DFT results

| Compound | Space group | Case | Theory | Remark | Result | lab value |
|---|---|---|---|---|---|---|
| zinc-blende CdS | - | +1.5% uniaxial strain along [111], other dimensions held | r²SCAN | - | mean distance to the closest neighbouring atom 2.559 Å; shortest bond length from Cd to its first coordination sphere 2.559 Å; longest Cd–X distance (X = first-shell neighbor) 2.564 Å | - |
| LaBiGa2O6 | R3 | - | CAM-B3LYP+SOC | - | bulk modulus B0 145 GPa | - |
| Ta3Li2 | I4/mmm | - | optB86b-vdW | - | atomic volume 17 A^3/atom | - |
| S₂Sc₃ | R3̄m | - | HSE12 | - | bulk modulus B0 93 GPa | - |
| CGe₂SnTi₂ | I4̄m2 | - | LDA | - | electronic DOS in a window of about ±0.2 eV centered on the Fermi energy 0.529 states/eV per atom | - |
| Au₄HfMg₂ScSr₂ | C222 | - | HSE06 | - | bulk modulus B0 60 GPa | - |
| Ca₃GeO | Imma | +2.25% biaxial strain in the (001) plane, other dimensions held | r2SCAN+D3(BJ) | - | calculated lowest direct bandgap 0.368 eV | Ca3GeO (Imma): optical gap 0.8 eV (from a Tauc plot for a direct gap, at room temperature, by diffuse reflectance, on a pressed powder) |
| Ag₇CuGe | Imm2 | - | optB88-vdW | doubtful: it includes the strain energy of another functional's geometry | formation energy from the elements 0.1 eV atom⁻¹ | - |
| Ir₂PtTi₃ | P4/mmm | -1.2% biaxial strain in the (001) plane | PBEsol | - | wavenumber of the lowest-lying optical phonon at the Brillouin zone centre (negative if imaginary) 67.18 cm-1 | - |
| AlLiS₂ | P6₃/mmc | - | HSE06 | - | calculated lowest direct bandgap 3.331 eV | - |
| Fr2ZnF5 | P4/mmm | +1% uniaxial strain along [110] | PET-MAD-S 1.6 (machine-learned potential) | - | atomic volume 21 A^3/atom | - |
| Ga₄Li₅ | P3̄m1 | - | PBEsol | - | electronic DOS in a window of about ±0.2 eV centered on the Fermi energy 0.134 states/eV per atom | - |
| Br₂HfI₄Ru | C2/m | - | HSE06+D3 | - | calculated energy band gap 2.5 eV | - |
| Hg₄PbS₄Se | R3m | on the lattice of CdHg4S4Se | HSE06 | - | calculated energy band gap 0.8 eV | - |
| Fr₂Ga₂OP₂ | C2/m | - | PBEsol | - | me* 0.28 m0 | - |
| Li₂Nb₃O₁₆Ta₃ | C2 | - | PBEsol | - | bulk modulus B0 108 GPa | - |
| NbSiTa₂ | Ama2 | -0.5% biaxial strain in the (010) plane | r²SCAN | - | electronic DOS in a window of about ±0.2 eV centered on the Fermi energy 1.040 states/eV per atom; strain energy per atom 0.874 meV per atom; mean in-plane normal stress in the tension-positive convention -1.525 GPa | - |
| SnTi₂ | P6₃/mmc | - | r2SCAN+SOC | - | atomic volume 18 A^3/atom | volume 17.81 Å³/atom (diffraction) |
| RuScSi | P6̄2m | - | MS1 | - | electronic DOS in a window of about ±0.2 eV centered on the Fermi energy 0.208 states/eV per atom | - |
| BaNiBiO6 | P312 | - | r²SCAN | - | atomic volume 15 A^3/atom | - |
| AlPd₃ | Pm3̄m | on the lattice of Pd3In | LDA | without LO-TO splitting | highest Γ-point phonon frequency 193 cm-1 | - |
| CuIn₃Sr₂ | Cm | - | LDA | doubtful: it includes the strain energy of another functional's geometry | formation energy from the elements -0.4 eV atom⁻¹ | - |
| GeMgO₄Zn | Cmc2₁ | - | MS1 | - | atomic volume 10 A^3/atom | - |
| Al₃HfNiRh₂Ti₂ | Amm2 | - | HSE06 | - | formation energy from the elements -0.9 eV atom⁻¹ | - |
| Rb3InH6 | Fm-3m | - | LDA (VWN) | - | calculated lowest direct bandgap 1.855 eV | - |
| NbRbS₃ | Amm2 | - | PBEsol | - | wavenumber of the lowest-lying optical phonon at the Brillouin zone centre (negative if imaginary) 78.58 cm-1 | - |
| ScInGaN3 | P3m1 | - | SCAN | doubtful: it includes the strain energy of another functional's geometry | formation energy from the elements -0.7 eV atom⁻¹ | - |
| V3Mo3Sn2 | R32 | - | r²SCAN | - | electronic DOS in a window of about ±0.2 eV centered on the Fermi energy 0.457 states/eV per atom | - |
| BaCuLaO₄ | I4mm | - | HSE06 | doubtful: it relaxed to a cell whose proportions differ from the given one's by over 8% | formation energy from the elements -2.1 eV atom⁻¹ | - |
| Cr3N | P6322 | - | HSEsol | without LO-TO splitting | highest Γ-point phonon frequency 702 cm-1 | - |
| SbTe₅ | P2/m | - | HSE06 | - | formation energy from the elements 0.0 eV atom⁻¹ | - |
| Sr2LaBiO6 | R-3 | on the lattice of Ca2LaBiO6 | r²SCAN | without LO-TO splitting | highest Γ-point phonon frequency 689 cm-1 | - |